Computed values

formula & symmetry & case & experimental value & functional & result \\
\hline
Pb$_2$SrS$_3$ & P$\bar{3}$m1 & - & - & GGA-PBEsol & lowest optical phonon at the zone centre (negative if imaginary) 45.93 cm⁻¹ \\
Ga$_2$PbBr$_6$ & R3 & - & - & HSE06+D3 & lowest optical phonon at the zone centre (negative if imaginary) 27.25 cm⁻¹ \\
BaSrGa$_4$S$_4$Se$_4$ & C222 & at 4 GPa & - & GGA-PBEsol & lowest optical phonon at the zone centre (negative if imaginary) 26.02 cm⁻¹ \\
Sn$_6$Si$_3$Ge & R3m & at 6 GPa & - & GGA-PBEsol & lowest optical phonon at the zone centre (negative if imaginary) 20.59 cm⁻¹ \\
2H-WSe2 & P63/mmc & -2% uniaxial strain along [0001] & unstrained WSe2 (P63/mmc): thermal conductivity 40 W/(m K) (in the basal plane, 295 K, time-domain thermoreflectance), thermal conductivity 2.45 W/(m K) (along c, 295 K, time-domain thermoreflectance) & rev-vdW-DF2 & lowest optical phonon at the zone centre (negative if imaginary) 25.68 cm⁻¹; mean lattice thermal conductivity at 300 K 34.78 W/(m K); lattice thermal conductivity across the c axis at 300 K 50.27 W/(m K); lattice thermal conductivity along the c axis at 300 K 3.787 W/(m K); mean lattice thermal conductivity at 300 K with a single isotope of each element 37.44 W/(m K) \\
V$_3$Mo$_5$ & P4/mmm & -0.5% biaxial strain in the (001) plane & - & SevenNet-0 (machine-learned potential) & lowest optical phonon at the zone centre (negative if imaginary) 46.59 cm⁻¹ \\
SnS$_2$ & R$\bar{3}$m & - & - & PET-MAD-S 1.6+D3(BJ) (machine-learned potential) & lowest optical phonon at the zone centre (negative if imaginary) 24.30 cm⁻¹ \\
Ba$_3$PtAu$_2$As$_3$ & R32 & - & - & r²SCAN & lowest optical phonon at the zone centre (negative if imaginary) 61.22 cm⁻¹ \\